Calculated properties

Task: estimate the HSE06 result for monoclinic lithium carbonate.
Answer: computed least direct gap 7.33 eV
When it is measured, the optical gap is 7.5 eV (roughly, between 7.1 and 7.6 eV by the onset's assumed shape, at 295 K, by reflection electron energy loss spectroscopy).

Task: estimate the GGA-PBEsol result for La₉Sn₃C₂ (No. 164).
Answer: volume 27.8 Å³ per atom

Task: estimate the HSE06 result for Ba₂Pb(BO₃)₂ (No. 12).
Answer: computed band gap 3.75 eV

Q: What does GGA-PBEsol give for Pd₂PtH₂ (No. 160)?
A: The volume is 10.0 Å³ per atom.